| Formula | Space group | Method | Remark | Result | observed |
|---|---|---|---|---|---|
| Ti₂VO₄ | #43 | HSE06 | - | volume 10.5 Å³/atom | - |
| ordered CoGa₀.₅Al₀.₅ | #225 | r2SCAN | - | density 7.74 g/cm³; energy above competing phases 2 meV/atom; cohesive energy 4.33 eV/atom; states at Fermi level 0.21 per eV per atom | - |
| CsPO₂F₂ | #62 | r2SCAN | - | bulk modulus 16 GPa | - |
| SiH | #164 | diffusion Monte Carlo on cohesion (with LDA's fixed nodes) | - | cohesive energy by diffusion Monte Carlo 3.48 eV per atom | - |
| Sc₂GeTe₄ | #12 | r2SCAN | - | density 5.31 g/cm³; energy above competing phases 53 meV/atom; cohesive energy 4.00 eV/atom | - |
| NaZr₂VF₁₁ | #12 | r2SCAN+U | - | density 3.55 g/cm³; energy above competing phases -6 meV/atom | - |
| Rb2LiNbSe4 | Fddd | r2SCAN+rVV10 | - | density 3.86 g/cm³; energy above competing phases 23 meV/atom; cohesive energy 3.88 eV/atom | - |
| NaGa(SO₄)₂ | #12 | HSE06 | - | calculated least direct gap 6.92 eV | - |
| Bi₁₃O₂₀(111) surface | #197 | r2SCAN | - | surface energy 0.53 J/m2 | - |
| MnFeGa₂ | #123 | r2SCAN | - | energy of formation -0.18 eV/atom | - |
| GdAuTe₂ | #113 | HSE06 | - | calculated band gap 0.90 eV | - |
| CaPtSb | #62 | r2SCAN+rVV10 | - | shear modulus 41.9 GPa; Young's modulus 110 GPa | - |
| SnGe2Si | I-42d | r2SCAN | - | energy of formation 0.04 eV/atom | - |
| SrNb₂O₆ | #15 | G0W0 from r2SCAN (with r2SCAN's spin-orbit coupling added) | - | calculated least direct gap by G0W0 with spin-orbit coupling 5.05 eV; calculated excess of the least direct gap over the band gap by G0W0 with spin-orbit coupling 0.07 eV | - |
| O3-NaScO₂ | - | r2SCAN | - | relative energy of the chalcopyrite form 201 meV per atom | - |
| CsTaTe₃(213̄0) surface | #194 | r2SCAN+rVV10 | - | surface energy 0.25 J/m2 | - |
| FeGa2Al6 | P-62m | r2SCAN | - | bulk modulus 90 GPa | - |
| Ca₄Al₆O₁₃(321) surface | #217 | r2SCAN | may be polar | surface energy 1.50 J/m2 | - |
| euclase (BeAlSiO₄(OH)) | - | r2SCAN | - | volume 8.7 Å³/atom | volume 8.67 Å³/atom (diffraction) |
| zinc-blende MgTe(211) surface | - | r2SCAN | - | surface energy 0.54 J/m2 | - |
| CsBiO₂ | #15 | r2SCAN | - | energy of formation -1.45 eV/atom | - |
| Bi₃ScO₆ | #206 | HSE06 | - | calculated least direct gap 3.28 eV | - |
| Al₂SeS₂ | #109 | r2SCAN+rVV10 | - | volume 24.0 Å³/atom | - |
| LiGe₃SbTe₅ | #160 | r2SCAN | - | density 5.82 g/cm³; energy above competing phases 50 meV/atom; cohesive energy 2.92 eV/atom | - |